DFT results

Q: What does PBE+D3(BJ) give for WMoSe4 (space group Pmma)?
A: The calculated width of the largest electronic gap close to E_F is 0.763 eV and the calculated HOMO-LUMO energy gap ΔE_HL is 0.763 eV.
Experiment gives Mo0.5W0.5Se2 (monolayer, P63/mmc) an optical gap of 1.65 eV (monolayer, 12 K, photoluminescence).

Task: estimate the PBE0 result for HgZnSeTe (space group R3m, No. 160) (remark: doubtful: the run may have ended in a false, metastable or unconverged electronic or spin state).
Answer: calculated width of the largest electronic gap close to E_F 0.719 eV and calculated HOMO-LUMO energy gap ΔE_HL 0.719 eV

Q: What does GFN1-xTB (tight binding) give for germanium-site antimony (Sb_Ge) (site 2 of 6) in Ge₃Si₂ (space group P1, No. 1) (substituted fraction x = 1/18)?
A: The calculated width of the largest electronic gap close to E_F is 0.282 eV and the calculated HOMO-LUMO energy gap ΔE_HL is 0.000 eV.
When Si0.4Ge0.6 (alloy, amorphous) is measured, the optical gap is 1.53 eV (film, hydrogenated (about 10 at.% H), E04 gap (absorption 10^4 cm-1), photothermal deflection spectroscopy).

Task: estimate the GFN1-xTB (tight binding) result for W₂Mo₂S₇Se (space group Pm, No. 6).
Answer: calculated width of the largest electronic gap close to E_F 1.291 eV and calculated HOMO-LUMO energy gap ΔE_HL 1.291 eV

Q: What does HSE03 give for a neutral Y vacancy (site 3 of 3) in Y6InAlN8 (space group C2/m) (32-atom cell)?
A: The calculated width of the largest electronic gap close to E_F is 1.397 eV, the calculated HOMO-LUMO energy gap ΔE_HL is 0.000 eV and the highest spin moment of any atom is 0.401 μB.

Q: What does PBE give for nitrogen-site oxygen (O_N) (next to 3 In and 1 Sc) in In₂ScAlN₄ (space group Pm, No. 6) (6.25% O doping)?
A: The calculated width of the largest electronic gap close to E_F is 0.941 eV and the calculated HOMO-LUMO energy gap ΔE_HL is 0.000 eV.

Task: estimate the HSE06 result for neutral selenium on the sulfur site (Se_S) (site 2 of 3) in a sheet of SnSSe (27-atom simulation cell).
Answer: calculated width of the largest electronic gap close to E_F 1.718 eV and calculated HOMO-LUMO energy gap ΔE_HL 1.718 eV

Task: estimate the HSE06 result for alpha-MgH₂ (space group P4₂/mnm, No. 136).
Answer: calculated width of the largest electronic gap close to E_F 4.877 eV and calculated HOMO-LUMO energy gap ΔE_HL 4.877 eV

Task: estimate the HSE06 result for Al5P3As2 (space group I-4m2).
Answer: calculated width of the largest electronic gap close to E_F 2.197 eV and calculated HOMO-LUMO energy gap ΔE_HL 2.197 eV

Task: estimate the LDA result for a neutral oxygen vacancy (V_O) (next to 1 Ga and 3 In) in InGaZnO₄ (space group R3m, No. 160) (28-atom simulation cell).
Answer: calculated width of the largest electronic gap close to E_F 0.498 eV and calculated HOMO-LUMO energy gap ΔE_HL 0.498 eV
In the lab, undoped InGaZnO4 (R-3m) shows a band gap of 3.5 eV (single crystal).

Q: What does PBEsol give for YInN2 (space group P4/nmm)?
A: The calculated width of the largest electronic gap close to E_F is 0.670 eV and the calculated HOMO-LUMO energy gap ΔE_HL is 0.670 eV.

Task: estimate the rSCAN result for TlPbI₃ (space group Cmcm, No. 63).
Answer: calculated width of the largest electronic gap close to E_F 2.392 eV and calculated HOMO-LUMO energy gap ΔE_HL 2.392 eV
In the lab, TlPbI3 (Cmcm) shows a band gap of 2.3 eV.

Task: estimate the PW91 result for ZnSe (space group I-4m2, No. 119) (with -1% equibiaxial strain applied parallel to (001)).
Answer: calculated width of the largest electronic gap close to E_F 1.105 eV and calculated HOMO-LUMO energy gap ΔE_HL 1.105 eV
Measurements on unstrained ZnSe (sphalerite, F-43m) find a band gap of 2.58 eV (at Γ).

Q: What does HSE03 give for a neutral silicon vacancy (V_Si) in beta-Si₃N₄ (space group P6₃/m, No. 176) (28-atom simulation cell)?
A: The calculated width of the largest electronic gap close to E_F is 4.204 eV, the calculated HOMO-LUMO energy gap ΔE_HL is 0.000 eV, the total magnetization of the cell is 2.001 μB and the highest spin moment of any atom is 0.772 μB.
When undoped Si3N4 (amorphous) is measured, the band gap is 4.8 eV (photoelectron spectroscopy).

Q: What does PBE give for GeSi₂N₄ (space group Pm, No. 6)?
A: The calculated width of the largest electronic gap close to E_F is 3.522 eV and the calculated HOMO-LUMO energy gap ΔE_HL is 3.522 eV.

Task: estimate the PBE+D3(BJ) result for sulfur-site iodine (I_S) in HfSSe (space group P-3m1, No. 164) (substituted fraction x = 1/8).
Answer: calculated width of the largest electronic gap close to E_F 0.354 eV and calculated HOMO-LUMO energy gap ΔE_HL 0.000 eV

Task: estimate the RPBE result for Na₃Cu₅O₄ (space group Cm, No. 8).
Answer: calculated width of the largest electronic gap close to E_F 0.940 eV and calculated HOMO-LUMO energy gap ΔE_HL 0.940 eV

Q: What does revPBE give for LiC (space group Immm, No. 71)?
A: The calculated width of the largest electronic gap close to E_F is 3.300 eV and the calculated HOMO-LUMO energy gap ΔE_HL is 3.300 eV.

Task: estimate the HSE06@PBE result for a neutral sulfur vacancy (V_S) (site 2 of 5) in HfSn₂S₅Se (space group P3m1, No. 156) (36-atom simulation cell).
Answer: calculated width of the largest electronic gap close to E_F 1.400 eV and calculated HOMO-LUMO energy gap ΔE_HL 1.400 eV

Task: estimate the TPSS result for GeSi₅ (space group P-3m1, No. 164).
Answer: calculated width of the largest electronic gap close to E_F 0.613 eV and calculated HOMO-LUMO energy gap ΔE_HL 0.613 eV

Task: estimate the PBE result for a neutral chlorine vacancy (V_Cl) in hexagonal LaCl₃ (24-atom simulation cell).
Answer: calculated width of the largest electronic gap close to E_F 3.619 eV and calculated HOMO-LUMO energy gap ΔE_HL 0.511 eV
As measured, undoped LaCl3 (P63/m) has an optical gap of 6.53 eV (10 K, luminescence excitation spectrum).

Q: What does r2SCAN give for MgZn₅S₃Te₃ (space group Pm, No. 6)?
A: The calculated width of the largest electronic gap close to E_F is 1.276 eV and the calculated HOMO-LUMO energy gap ΔE_HL is 1.276 eV.

Task: estimate the r2SCAN+D3(BJ) result for a neutral Na vacancy in NaLiAl2Se4 (space group C2221) (32-atom cell).
Answer: calculated width of the largest electronic gap close to E_F 3.267 eV and calculated HOMO-LUMO energy gap ΔE_HL 0.000 eV

Task: estimate the HSE06 result for In₃GaAlP₅ (space group R3m, No. 160).
Answer: calculated width of the largest electronic gap close to E_F 1.616 eV and calculated HOMO-LUMO energy gap ΔE_HL 1.616 eV